First-principles data

DFT (PBEsol) predicts that K2Sb2Al2O7 (P-3m1) has a conduction-band effective mass of 0.68 m_0.
GFN1-xTB (tight binding) predicts that 8H-SiC (P6$_{3}$mc, No. 186) (initial space group P63mc, form 2) has a theoretical direct gap E$_{g}$,dir of 2.843 eV. When SiC (3C, F-43m) is measured, the smallest direct gap is 6.0 eV (298 K).
DFT (PBE) predicts that intermetallic RuIr (R$\bar{3}$m, No. 166) (constrained to the RuNi lattice) has a DOS near E$_{F}$ (about ±0.2 eV) of 0.780 states/eV per atom and a Fermi-surface average of v$_{F}$ of 7.965 10⁵ m/s.
PET-MAD-S 1.6 (machine-learned potential) predicts that h-ScN (P6$_{3}$/mmc, No. 194) has a lattice thermal conductivity (κ$_{xx}$ + κ$_{yy}$ + κ$_{zz}$)/3 at room temperature of 70.39 W/m-K, a lattice thermal conductivity perpendicular to the c axis at room temperature of 46.04 W/m-K, a c-axis lattice thermal conductivity at room temperature of 119.1 W/m-K and an isotopically pure lattice thermal conductivity κ$_{pure}$ at room temperature, averaged over x, y and z of 70.41 W/m-K. As measured, ScN (cubic, Fm-3m) has a thermal conductivity of 27.9 W/(m K).
DFT (PBEsol) gives zinc-blende InP (-1.5% isotropic strain within the (001) plane) a Hill shear modulus of 31.86 GPa, an E$_{Hill}$ of 83.12 GPa, an E$_{strain}$ of 3.263 meV/atom, a ⟨σ$_{∥}$⟩ (tension positive) of -1.392 GPa and a Voigt-Reuss-Hill Poisson ratio ν$_{VRH}$ of 0.304. In the lab, unstrained InP (F-43m) shows a shear modulus of 34.3 GPa (isotropic average of measured elastic constants) and a Poisson's ratio of 0.36. In the lab, unstrained InP (zincblende, F-43m) shows a Young's modulus of 92 GPa (single crystal, 300 K, any direction within (111) plane, derived from measured elastic constants, ultrasound velocity).
PBE0 gives antifluorite K$_{2}$Te a theoretical direct gap E$_{g}$,dir of 3.763 eV.
revPBE predicts that AgCNi$_{3}$ (Pm$\bar{3}$m, No. 221) has an average volume per atom of 11.6 A^3/atom.
PW91 predicts that TiSiC$_{2}$ (R3m, No. 160) ((0001) biaxial strain, ε$_{∥}$ = +1.5%, ε$_{⊥}$ = 0) has a theoretical energy band gap of 1.31 eV.
PET-OMat-S (machine-learned potential) predicts that TaNbN2 (P-6m2) (2 + 2 superlattice) has an average volume per atom of 11.0 A^3/atom.
DFT (PBE) predicts that SrAs2O6 (P-31m) (remark: without LO-TO splitting) has a top zone-centre optical mode of 688 1/cm.
optB88-vdW gives antifluorite Mg$_{2}$Sn (Fm$\bar{3}$m, No. 225) ((001) biaxial strain, ε$_{∥}$ = +3%, ε$_{⊥}$ = 0) (remark: without LO-TO splitting) a top zone-centre optical mode of 215 1/cm. In experiments on unstrained Mg2Sn (antifluorite, Fm-3m), the highest zone-centre phonon is 221 cm⁻¹ (ceramic, 300 K, Raman spectroscopy).
GW (G0W0@LDA) predicts that rock-salt KF ((001) biaxial strain, ε$_{∥}$ = +2%, ε$_{⊥}$ = 0) has a theoretical direct gap E$_{g}$,dir of 9.960 eV. Experimentally, unstrained KF (rocksalt, Fm-3m) has a band gap of 10.9 eV (80 K, direct, Γ15(3/2)-Γ1 interband threshold, optical absorption).
DFT (r2SCAN) predicts that zinc-blende BN (at p = 4 GPa) has an average volume per atom of 5.8 A^3/atom. Measurements on BN (F-43m) at ambient pressure find a volume of 5.91 Å³/atom (diffraction).
DFT (PBEsol) gives ordered In$_{0.5}$Sc$_{0.5}$N (P3m1, No. 156) (constrained to the InAlN$_{2}$ lattice) a nearest-neighbor distance averaged over all atoms of 2.015 angstrom and an average Sc-site bond length (4 nearest neighbors) of 2.002 angstrom.
DFT (PBEsol) predicts that antiperovskite Ca$_{3}$NSb ([001] axis strained uniaxially by +1.2%) has a Hill shear modulus of 52.46 GPa, an E$_{Hill}$ of 122.2 GPa, an E$_{strain}$ of 1.178 meV/atom, a σ$_{uniaxial}$ (tensile > 0) of 1.451 GPa and a Voigt-Reuss-Hill Poisson ratio ν$_{VRH}$ of 0.164.
DFT (PBEsol) predicts that delta-TiH$_{2}$ (Fm$\bar{3}$m, No. 225) (-4.5% isotropic strain within the (001) plane) has an in-plane ρλ product of 16.16 10⁻¹⁶ Ω m², a ρ × λ parallel to the c axis of 22.68 10⁻¹⁶ Ω m², an E$_{strain}$ of 1.890 meV/atom and a ⟨σ$_{∥}$⟩ (tension positive) of -4.168 GPa.
DFT-LDA predicts that ordered ZnTe$_{0.75}$Se$_{0.25}$ (P$\bar{4}$3m, No. 215) (remark: doubtful) has a static ε$_{r}$ of 11.3.
DFT (r2SCAN) predicts that RuMo (R-3m) (remark: without LO-TO splitting) has a top zone-centre optical mode of 156 1/cm.
PBE0@PBE gives ZrPtGe (zirconium platinum germanide) (F$\bar{4}$3m, No. 216) (-2% isotropic strain within the (111) plane) a theoretical energy band gap of 1.99 eV.
PET-OMat-S (machine-learned potential) gives WMoCSi (Pmm2) a Hill shear modulus of 97.98 GPa, an E$_{Hill}$ of 258.9 GPa, a Voigt-Reuss-Hill Poisson ratio ν$_{VRH}$ of 0.321, a v$_{L}$ (polycrystal) of 6.071 km s⁻¹, a transverse elastic wave velocity in the polycrystal of 3.115 km s⁻¹ and a Debye characteristic temperature from elastic data of 440.1 K.
DFT (PBEsol) gives TiNi$_{2}$B (titanium nickel boride) (Fm$\bar{3}$m, No. 225) (remark: without LO-TO splitting) a top zone-centre optical mode of 315 1/cm.
DFT (PBEsol) gives intermetallic Ti$_{2}$Cd (I4/mmm, No. 139) an electron-phonon resistivity at 300 K of 36.0 micro-ohm cm.
WC gives TiRh3 (Pm-3m) (on the lattice of HfRh3) a DOS near E$_{F}$ (about ±0.2 eV) of 1.016 states/eV per atom and a Fermi-surface average of v$_{F}$ of 3.744 10⁵ m/s.
PET-OMAD-S (machine-learned potential) gives AlBPSb (P3m1, No. 156) (remark: without LO-TO splitting) a top zone-centre optical mode of 653 1/cm.